In4GeS3 [I4/mmm] was studied in optB86b-vdW, where its electronic DOS in a window of about ±0.2 eV centered on the Fermi energy equals 0.259 states/eV per atom. Sc3ZrCu2 [P4/mmm] ((001) in-plane biaxial strain of +1.2%) was studied in r²SCAN, where its strain perpendicular to the (001) plane equals -1.074 %. La2Rh4NiPtB2 [I4/mmm] was studied in r²SCAN-L, where its calculated band gap E_g equals 0.0 eV. Cd3Hg2Se5 [I-4m2] (uniaxial strain ∥ [100]: +2%, transverse dimensions constant) was studied in HSE12, where its calculated band gap E_g equals 0.9 eV. Within LDA, ε-InSe [P-6m2] (under +2.25% shear between [1-100] and [0001]) is found to have a calculated minimum direct band gap of 0.175 eV. Measurements on unstrained InSe (P-6m2) find a band gap of 1.31 eV (4 K, near-band-edge photoluminescence peak). BaSrB2S5 [P1] was studied in LDA (remark: doubtful: it includes the strain energy of another functional's geometry), where its ΔE_f equals -1.2 eV atom⁻¹. Within GGA-PBEsol, NaInSTe [Cc] (using the NaGaSTe cell parameters) is found to have a lowest ω_opt(Γ) (< 0 if imaginary) of 14.87 cm^-1, an orientationally averaged electronic relative permittivity ε_r,∞ of 6.172 and a zero-frequency electronic refractive index (directional average) of 2.484. Within r²SCAN+D3(BJ)-ATM, Ca3Pt4Zn [I4/mmm] is found to have an electronic DOS in a window of about ±0.2 eV centered on the Fermi energy of 0.297 states/eV per atom. FeAlH6 [R-3] was studied in r²SCAN, where its lowest ω_opt(Γ) (< 0 if imaginary) equals 198.4 cm^-1. HfTiTa2Ge2 [I4mm] was studied in r²SCAN, where its a-axis lattice constant equals 3.826 Å, its c-axis lattice parameter equals 14.49 Å, its volumetric mass density equals 11.48 g/cm3, its nearest-neighbor distance averaged over all atoms equals 2.701 Å and its mean separation ⟨d⟩ between hafnium and its 5 closest neighbors equals 2.744 Å. Hg2Cd3S4Se [R3m] was studied in TPSSh, where its calculated band gap E_g equals 0.6 eV. Mg2Sc2MoWO8 [C2/m] (-1.5% [010] uniaxial strain) was studied in vdW-DF2 (remark: not the ground state; doubtful: the run may have ended in a false, metastable or unconverged electronic or spin state), where its maximum local spin moment equals 0.059 μ_B.